1:2 ordered perovskite Nb<sub>2</sub>MgBa<sub>3</sub>O<sub>9</sub>; PBE+D3; lattice constant a 5.781 Å; lattice constant c 7.095 Å; vs experimental value: a = 5.776, c = 7.089 Å (hexagonal perovskite, ceramic, 298 K)
CeRh3 in Pm-3m; revTPSS; lattice constant a 4.005 Å; vs experimental value: a = 4.012 Å (Cu3Au type)
VCsO<sub>3</sub> in No. 57; revPBE (remark: it relaxed far from the starting structure); lattice constant a 6.222 Å; lattice constant b 14.885 Å; lattice constant c 5.764 Å; vs experimental value: a = 5.393, b = 12.249, c = 5.786 Å (diffraction, on the paper's own axes)
wolframite WNiO<sub>4</sub>; r2SCAN0; lattice constant a 4.592 Å; lattice constant b 5.643 Å; lattice constant c 4.878 Å; cell angle β 89.91 degrees; vs experimental value: a = 4.599, b = 5.664, c = 4.91 Å (powder X-ray diffraction, on the paper's own axes)
jadarite LiNaHSiB<sub>3</sub>O<sub>8</sub>; PBE+D3; lattice constant a 6.763 Å; lattice constant b 13.859 Å; lattice constant c 7.689 Å; cell angle β 124.16 degrees
InTlP<sub>2</sub>Se<sub>6</sub> in No. 2; vdW-DF3-opt2; lattice constant a 6.483 Å; lattice constant b 7.505 Å; lattice constant c 12.194 Å; cell angle α 100.03 degrees; cell angle β 93.77 degrees; cell angle γ 114.40 degrees
LaIr3 in R-3m; LDA; lattice constant a 5.312 Å; lattice constant c 26.225 Å; vs experimental value: a = 5.32, c = 26.34 Å (rhombohedral PuNi3 type, hexagonal setting, diffraction)
CuBaSeF in No. 129; PBE; lattice constant a 4.254 Å; lattice constant c 9.223 Å; vs experimental value: a = 4.239, c = 9.122 Å
iridarsenite (IrAs2) in P21/c; LAK; lattice constant a 6.156 Å; lattice constant b 6.161 Å; lattice constant c 6.247 Å; cell angle β 112.49 degrees; vs experimental value: a = 6.055, b = 6.072, c = 6.159 Å (powder, on the paper's own axes)
orthoferrite FeSmO<sub>3</sub> in No. 62; optB86b-vdW; lattice constant a 5.662 Å; lattice constant b 7.657 Å; lattice constant c 5.351 Å; vs experimental value: a = 5.591, b = 7.711, c = 5.402 Å (295 K, powder XRD, on the paper's own axes)
chalcopyrite AlAgSe<sub>2</sub>; vdW-DF3-opt2; lattice constant a 5.983 Å; lattice constant c 11.001 Å; vs experimental value: a = 5.968, c = 10.77 Å (chalcopyrite, 298 K)
rhombohedral NiS; r2SCAN; lattice constant a 9.580 Å; lattice constant c 3.160 Å; vs experimental value: a = 9.616, c = 3.152 Å (millerite)